First-principles data

formula  space group  system  theory  remark  result  observed
α-GeTe  R3m  +1.5% biaxial strain in the (0001) plane  PBEsol  -  εzz (z normal to the (0001) plane) -1.363 %  -
TiSe2  P-3m1  constrained to the HfSe2 lattice  LDA (VWN)  -  mean Fermi velocity ⟨vF⟩ 2.707 10⁵ m/s  -
Zn2Cd2Se3Te  P3m1  -  TASK  -  calculated smallest direct gap 1.924 eV  -
MgSiAs2O8  Amm2  uniaxial [010] strain of +2%  r2SCAN  doubtful  mh* (harmonic average over directions) 2.906 m0  -
Mg2VO4  Fd-3m  +2.4% shear deformation between [001] and [110]  LDA  -  net magnetic moment μ 0.14 Bohr magnetons per atom  -
InAl2As2Sb  P3m1  -  PBEsol  doubtful: the gap is so narrow that the bands may be inverted  mh* (harmonic average over directions) 0.115 m0  -
L12 Fe3Ge  -  uniaxial [110] strain of -0.5%  PBE  -  density of states within about 0.2 eV of the Fermi energy 0.710 states/eV per atom; mean Fermi velocity ⟨vF⟩ 2.489 10⁵ m/s; degree of spin polarisation around EF -62.78 %; maximum local spin moment 2.141 μ_B  unstrained Fe3Ge (Pm-3m): ordered moment 2.2 μB (for Fe, by magnetisation measurements)
MoPtNi  Imm2  -1% uniaxial strain along [001]  SevenNet-0 (machine-learned potential)  -  strain energy 0.575 meV/atom; uniaxial stress σ (positive in tension) -1.314 GPa  -
ordered CdS0.25Se0.25Te0.5  Pm  -  PBEsol  -  lattice parameter a 7.208 Å; b 4.401 Å; c-axis length 7.619 Å; crystal density 5.605 g cm⁻³; mean nearest-neighbor separation 2.628 Å; cell angle beta (conventional cell) 90.02 deg  -
Zn6S5Se  P3m1  (0001) biaxial strain, ε = -3%  PBEsol  -  me* 0.16 m0  -
ordered Mg0.5Cd0.5Ga0.5Al1.5O4  R3m  -  PBEsol  -  enthalpy of formation -2.59 eV atom⁻¹  -
NiCu  Fdd2  -  MACE-MPA-0 (machine-learned potential)  -  V/N 11.4 Å3/atom  -
CrSi  F-43m  -  SCAN  doubtful: it includes the strain energy of another functional's geometry  enthalpy of formation 0.98 eV atom⁻¹  CrSi (P213): formation enthalpy -15 kcal/mol (298 K)
Ga5N4As  R3m  -  GFN1-xTB (tight binding)  -  modulus of rigidity (Hill average) 37.88 GPa; Young's modulus E in the Hill approximation 98.37 GPa; stiffness matrix element C11 138.5 GPa; stiffness matrix element C12 53.47 GPa; stiffness matrix element C13 47.42 GPa; stiffness matrix element C33 158.8 GPa  -
In3P2As  P3m1  -  PBE+D3(BJ)  -  bulk modulus B 61 GPa  -
β-NiZn  Pm-3m  -  r2SCAN  -  density of states within about 0.2 eV of the Fermi energy 0.571 states/eV per atom; mean Fermi velocity ⟨vF⟩ 4.802 10⁵ m/s  -
Pb2CGe  Cm  -  PET-MAD-S 1.6 (machine-learned potential)  without LO-TO splitting  top zone-centre optical mode 464 cm-1  -
ordered Mg0.5Hg0.5F2  Cmmm  -  GLLB-SC  -  calculated band gap 4.63 eV  -
c-BN  -  -  GW (G₀W₀@LDA)  -  calculated smallest direct gap 10.96 eV  BN (hexagonal (layered), P63/mmc): smallest direct gap 6.42 eV (film, 300 K, photocurrent excitation spectroscopy)
CaZn3O4  Amm2  +2% (010) biaxial strain, out-of-plane dimension fixed  PBEsol  -  calculated smallest direct gap 1.073 eV  -
ordered Cd0.5Zn0.5SnO3  R3  (0001) biaxial strain, ε = +1%  PBE  -  calculated band gap 0.97 eV  -
ordered Ta0.5Nb0.5O2  Pmmm  -  r2SCAN  -  V/N 11.8 Å3/atom  -
HfSnS3O  Cm  uniaxial [010] strain of +3.6%  r2SCAN  -  longest Hf–neighbour distance in the first coordination sphere 2.197 Å; ⟨ε⊥⟩ -0.671 %  -
ordered InTe0.5Se0.375S0.125  -  freestanding sheet, biaxial in-plane strain ε = +1.5%  PBEsol  -  mean nearest-neighbor separation 2.716 Å; thickness between the outermost atoms 5.404 Å; distance from indium to the closest atom in its first coordination shell 2.588 Å; longest In–neighbour distance in the first coordination sphere 2.815 Å  -